First-principles data

Q: What does DFT-PBEsol give for a neutral interstitial N atom (Nᵢ) in intermetallic NiAl₇ (P-1) (32-atom simulation cell, Ni-rich chemical potentials)?
A: The formation energy is -0.94 eV.

Q: What does MACE-MPA-0 (machine-learned potential) give for ZrNiSi₂ (zirconium nickel silicide) (Pmn2₁)?
A: The formation energy is -0.64 eV per atom.

Task: estimate the DFT-r2SCAN result for Rb₂TeBr₅Cl (I4mm).
Answer: volume 34.9 Å³ per atom

Task: estimate the PET-OMat-S (machine-learned potential) result for Sn₂SiGe₅ (Ima2).
Answer: formation energy 0.07 eV per atom

Q: What does PET-OMAD-S (machine-learned potential) give for a substitutional Sn impurity at the Sb site (Sn_Sb) (next to 6 Sb) in BiSb₃ (bismuth antimonide) (R3m) (1-in-21 replacement)?
A: The substitution energy is -0.08 eV.

Task: estimate the SCAN result for cubic strontium nickel tungstate (Fm-3m).
Answer: volume 12.2 Å³ per atom
As measured, Sr2NiWO6 (I4/m) has a volume of 12.22 Å³/atom (diffraction).

Q: What does DFT-PBE give for HfZrTiSiO8 (I-4m2)?
A: The formation energy is -3.18 eV per atom.

Task: estimate the DFT (LDA) result for the (001) surface of HfNbO4 (P21/c) (5.3 Å film) (remark: doubtful: it includes the strain energy of another functional's geometry).
Answer: surface energy 1.39 J/m²